- Y-Mg-Cu compound YMg4Cu (Cmmm): r2SCAN meta-GGA average volume per atom 21.9 Å^3/atom
- In2AlP3 (indium aluminum phosphide) (Imm2): r2SCAN+rVV10 average volume per atom 23.6 Å^3/atom
- Al4As4CdS (R3m): r2SCAN+rVV10 average volume per atom 23.1 Å^3/atom
- 1T-HfSe2: optB86b-vdW average volume per atom 24.9 Å^3/atom
- SrZnZr7O16 (P1): r2SCAN0 average volume per atom 12.5 Å^3/atom
- Zr7Ta8VC16 (P-1): r2SCAN meta-GGA average volume per atom 11.8 Å^3/atom
- NaCl-type PTh: r2SCAN meta-GGA average volume per atom 25.3 Å^3/atom [measured: volume 24.69 Å³/atom (diffraction)]
- ilmenite-type MnGeO3 (R-3): r2SCAN+rVV10 average volume per atom 10.3 Å^3/atom [measured: MnGeO3 (Pbca): volume 12.20 Å³/atom (diffraction)]
- Nb-Fe compound Nb7Fe6 (R-3m): r2SCAN meta-GGA average volume per atom 15.0 Å^3/atom
- Y4Ni3Bi8 (P-4m2): r2SCAN+rVV10 average volume per atom 25.1 Å^3/atom
- Ac3CoO6 (actinium cobalt oxide) (P21/c): r2SCAN+U average volume per atom 15.9 Å^3/atom
- Ca-Hf-Ir compound CaHfIr2 (Fm-3m): r2SCAN meta-GGA average volume per atom 17.8 Å^3/atom